First-principles data

WMoN (space group R3m) / PET-OMat-S (machine-learned potential) / volume: 12.2 Å³ per atom
gallium monoarsenide, (001) in-plane biaxial strain of -1.5% / PBE+D4 / volume: 22.4 Å³ per atom; vs experimental value: unstrained GaAs (F-43m): volume = 22.59 Å³/atom (diffraction)